SnCs$_2$GeBr$_3$Cl$_3$ (Pmmm, no. 47), (001) biaxial strain, ε = +3%
functional: DFT (PBEsol)
longest Cl–neighbour distance in the first coordination sphere: 2.821 Å
(001) out-of-plane strain: -0.968 %

Al$_2$InScO$_6$ (Cm, no. 8)
functional: DFT (PBEsol)
remark: doubtful
m$_h$* (harmonic average over directions): 3.528 m0

Al3NPAs (P3m1), -2.4% biaxial strain in the (0001) plane, other dimensions held
functional: HSE06 hybrid DFT
calculated VBM–CBM gap: 0.00 eV

ZrHf$_2$C$_3$ (Immm, no. 71)
functional: PET-OMAD-S (machine-learned potential)
formation enthalpy: -0.98 eV/atom

Cd$_4$YSbO$_4$ (P4/mmm, no. 123)
functional: HSE06 hybrid DFT
calculated min. direct gap: 0.583 eV

Zn$_4$Te$_2$SSe (Amm2, no. 38)
functional: HSE06@PBE
calculated min. direct gap: 1.790 eV

W$_2$Nb (P-3m1, no. 164)
functional: DFT (PBE)
calculated VBM–CBM gap: 0.00 eV

SnNi$_2$Mg (Fm-3m, no. 225)
functional: WC
volume per atom: 14.2 Å³ per atom
experimental value: volume = 14.17 Å³/atom (diffraction)

PbGePBi (R3m, no. 160)
functional: r2SCAN meta-GGA
remark: doubtful: it includes the strain energy of another functional's geometry
formation enthalpy: 0.37 eV/atom

GeSi6C6Sn (R3m)
functional: MACE-MPA-0 (machine-learned potential)
G$_H$: 81.83 GPa
polycrystalline Young's modulus (Hill): 209.3 GPa
C$_{11}$: 281.5 GPa
C$_{12}$: 89.99 GPa
C$_{13}$: 101.5 GPa
C$_{33}$: 271.3 GPa

SnGe$_3$ (P3m1, no. 156), +1.6% biaxial strain in (0001), no Poisson relaxation
functional: DFT-LDA
near-Fermi-level density of states (DOS, window half-width ≈ 0.2 eV): 0.063 states/eV per atom
total energy per atom referenced to zero strain: 5.955 meV atom⁻¹
mean biaxial stress (tension positive): 2.369 GPa

AuCu3-type In$_3$Y (Pm-3m, no. 221)
functional: r2SCAN meta-GGA
D$_{calc}$: 7.305 g cm⁻³
mean distance to the closest neighbouring atom: 3.266 Å
cell parameter a: 4.618 Å
average distance from the In site to its 12 nearest neighbors: 3.266 Å
experimental value: a = 4.593 Å

GaInAs$_2$ (P4/mmm, no. 123)
functional: PW91
near-Fermi-level density of states (DOS, window half-width ≈ 0.2 eV): 0.397 states/eV per atom
Fermi velocity averaged over the Fermi surface: 8.491 10⁵ m/s

NaRuO2 (R-3m), -3% uniaxial strain along [0001]
functional: r2SCAN meta-GGA
largest on-site spin moment: 0.855 Bohr magnetons

SrZrO3 (Pm-3m), on the lattice of SrTiO3
functional: DFT-LDA
electron effective mass: 0.42 m0

NiPtCo$_6$ (P-6m2, no. 187), -1% uniaxial deformation along [11-20]
functional: BLYP
calculated VBM–CBM gap: 0.00 eV